DFT results

Compound; Symmetry; System; measured; Method; Remark; Volume [Å³ per atom]
LuAuOS; Cmme; -; -; SevenNet-0 (machine-learned potential); -; 17.1
Nb2Ti3N5; P-6m2; -; -; PET-OMat-S (machine-learned potential); -; 10.4
mercury(I) iodide; Pm-3m; at 0.5 GPa; HgI (I4/mmm) at ambient pressure: volume 34.92 Å³/atom (150 K, diffraction); r2SCAN+D4; -; 30.1
NaSrSb; P63/mmc; -; -; HSE; -; 31.8
Lu3BiO6; R-3; -; -; GGA-PBEsol; -; 14.7
LaPdInGa2; Imm2; +3% biaxial strain in the (100) plane; -; GGA-PBEsol; -; 21.8
Ir7Ga; Fm-3m; -; -; r²SCAN; -; 14.3
Pt5CuP; P4/mmm; -; -; LDA; -; 14.3
alpha-boron trioxide; P3121; -; volume 9.05 Å³/atom (diffraction); r²SCAN; -; 9.1
Eu2NiCuAs2; P-6m2; -; -; r²SCAN; -; 20.5
ZrPdSi; Pnma; -; -; HISS; -; 16.2
CoTeMoO6; P21212; -; volume 13.04 Å³/atom (298 K, diffraction); rVV10; not the ground state; 13.3
W3Au; Pm-3n; -1.6% uniaxial strain along [111]; -; r²SCAN; -; 16.0
PuRh3; Pm-3m; -; volume 16.11 Å³/atom (diffraction); HSE; doubtful: the cells may be in different spin or electronic states, so their differences needn't come from the stated change; 15.7
γ-manganese(II) sulfide; -; spins parallel; MnS (F-43m): volume 21.95 Å³/atom (diffraction); rev-vdW-DF2; -; 21.8
Mg3Pd4Al2; P-3m1; -; -; r²SCAN; -; 15.4